Computed values

crystal  symmetry  case  measured  theory  magnetic moment [μB per atom]
trigonal FeCoPd intermetallic  P3m1  +1% uniaxial strain parallel to [0001]  -  PBEsol  1.56
Lu4NiGa12  Im-3m  -  -  PBE  0.00
monoclinic manganese chromium telluride (MnCr₂Te₄)  C2/m  -  -  r2SCAN  0.18
rhombohedral Mn₄O₃S₃  R32  (0001) biaxial strain, ε = -1.5%  -  PBE  0.00
CoCuAl  Imma  -  -  r2SCAN  0.37
cubic manganese iridium boride (Mn₃Ir₂₀B₆)  Fm3̄m  -  -  PBE  0.31
cubic cesium osmium bromide (Cs₂OsBr₆)  Fm3̄m  -  -  PBEsol  0.22
monoclinic barium vanadium tantalum oxide (Ba₄VTaO₈)  C2/m  -  -  PBE+U  0.13
monoclinic lanthanum manganese niobium oxide (LaMn₂NbO₆)  Pc  -  -  r2SCAN  0.00
cubic Pb₂FeTaO₆ (lead iron tantalate)  Fm3̄m  -  -  r2SCAN0  0.50
hexagonal lanthanum chromium germanide (LaCrGe₃)  P6₃/mmc  (112̄0) biaxial strain, ε = -1.5%  unstrained LaCrGe3 (hexagonal, P63/mmc): saturation moment per atom 0.24 μB (magnetization)  PBE  0.25
hexagonal Pt₂NiCu intermetallic  P6̄m2  -  -  r2SCAN  0.28
Sr2RuSnO6  C2/m  +2% uniaxial strain along [001]  -  PBE  0.20
MnZnC2O6  R-3  -  -  PBEsol  0.50
rhombohedral Zr₃Mn₃Bi₂ intermetallic  R32  in the Zr₃Mo₃Bi₂ lattice  -  PBE  0.78
cubic MnS₂ (manganese disulfide)  Pa3̄  -  -  HSE06  0.33